Within DFT-r2SCAN, Lu2RuO5 [C2/c] is found to have a density of 8.99 g/cm³, an energy above competing phases of 88 meV/atom and a cohesive energy of 6.43 eV/atom. rhombohedral As2S3 [R3c, no. 161] (non-spin-polarized) was studied in r²SCAN+rVV10, where its density equals 3.17 g/cm³ and its cohesive energy equals 3.22 eV/atom. Experimentally, As2S3 (auripigment (orpiment), P21/c) has a density of 3.49 g/cm³. Experimentally, As2S3 (phase not stated) has a cohesive energy of 3.32 eV per atom (heats of formation). Within r²SCAN+U, monoclinic CuMnO2 [C2/c, no. 15] is found to have a formation energy of -1.49 eV/atom. tetragonal GeSn3Te4 [I4/mmm, no. 139] was studied in r²SCAN+rVV10, where its density equals 6.62 g/cm³, its energy above competing phases equals 190 meV/atom, its cohesive energy equals 3.10 eV/atom and its states at Fermi level equals 0.47 per eV per atom. Within DFT-r2SCAN, SrPb(SeO4)2 [I-4] is found to have a formation energy of -1.44 eV/atom. cubic Ag3Sb [Pm-3m, no. 221] was studied in r²SCAN+rVV10, where its magnetic moment equals 0.00 μB/atom. Within DFT-r2SCAN, SrMgIn2O5 [Pbam] is found to have a density of 6.11 g/cm³, an energy above competing phases of 76 meV/atom and a cohesive energy of 4.83 eV/atom. orthorhombic Al2S5SrZn [P21212, no. 18] was studied in DFT-r2SCAN, where its magnetic moment equals 0.00 μB/atom. Sc6RuTe2 [P-62m] was studied in DFT-r2SCAN, where its formation energy equals -0.79 eV/atom. Within r²SCAN+rVV10, monoclinic C3N5Y [P21/c, no. 14] is found to have a volume of 9.8 Å³/atom. Within r²SCAN+U, triclinic LaO6Ti3 [P-1, no. 2] is found to have a magnetic moment of 0.00 μB/atom. SrHf2O5 [P1] was studied in DFT-r2SCAN, where its formation energy equals -3.67 eV/atom. The (102) surface of Cr5B3 [I4/mcm] (no spin) was studied in DFT-r2SCAN, where its surface energy equals 3.50 J/m2. Within DFT-r2SCAN, a (110) slab of O4SiZn2-II is found to have an ionization potential of 7.92 eV. Within r²SCAN with spin-orbit coupling in second variation, tetragonal Fe6Ni6Th [P4/nmm, no. 129] is found to have an orbital moment of the most magnetic atom in r2SCAN of 0.043 μB. Within DFT-r2SCAN, NiAs-type NiTe is found to have a volume of 18.3 Å³/atom. Experiment gives it a volume of 18.15 Å³/atom (diffraction). Co2FeNb3Te6 [P31m] was studied in r²SCAN+rVV10, where its density equals 7.04 g/cm³, its energy above competing phases equals 62 meV/atom and its cohesive energy equals 4.58 eV/atom. Within r²SCAN+rVV10, monoclinic Ag5BiS3Se [P21, no. 4] is found to have a volume of 21.1 Å³/atom. Within r²SCAN+U, tetragonal CeO4Tm2 [I4/mmm, no. 139] is found to have a volume of 13.9 Å³/atom. Within DFT-r2SCAN, tetragonal Co5Mn2Sn [P4/mmm, no. 123] is found to have a largest atomic moment of 3.56 μB, a magnetisation of 1.74 T, a size of the spin polarisation at Fermi level of 71 % and a lead of parallel spins over the best other order of 142 meV per magnetic atom. monoclinic CsH4LiMg [Pm, no. 6] was studied in DFT-r2SCAN, where its magnetic moment equals 0.00 μB/atom. Within AMSET (on r²SCAN's bands), tetragonal SSeZn2 [I-42d, no. 122] (light: 405, lifetime: 1, gap: HSE06, bands: semilocal) is found to have a mobility of electrons in the cell of 359.6 cm²/(V s) and a mobility of holes in the cell of 33.9 cm²/(V s). orthorhombic MnN3Sr2 [Cmcm, no. 63] was studied in DFT-HSE06, where its computed least direct gap equals 0.85 eV. Within DFT-r2SCAN, Ce2MnSe4 [P21] is found to have a largest atomic moment of 4.00 μB and a magnetisation of 0.00 T. monoclinic Al2F4Se [C2/m, no. 12] was studied in r²SCAN+rVV10, where its formation energy equals -3.13 eV/atom. orthorhombic OP [Cmce, no. 64] was studied in r²SCAN+rVV10, where its density equals 2.41 g/cm³, its energy above competing phases equals 340 meV/atom and its cohesive energy equals 4.37 eV/atom. hexagonal CMn3 [P6322, no. 182] was studied in DFT-r2SCAN, where its bulk modulus equals 84 GPa. tetragonal Lu4O5 [I4/m, no. 87] was studied in DFT-r2SCAN, where its volume equals 13.5 Å³/atom. Within r²SCAN+U, tetragonal Mo3O4 [I41/amd, no. 141] is found to have a shear modulus of 45 GPa and a Young's modulus of 122 GPa. rhombohedral B2Ba3Te6 [R-3c, no. 167] was studied in DFT-r2SCAN, where its bulk modulus equals 23 GPa. Within DFT-r2SCAN, a (01-12) slab of trigonal Ba3Ge2Pb4 [P-3m1, no. 164] (remark: perhaps lowered by a distortion) is found to have a surface energy of 0.53 J/m2. Within DFT-r2SCAN, TiMo3B8 [P6/mmm] is found to have a volume of 8.7 Å³/atom.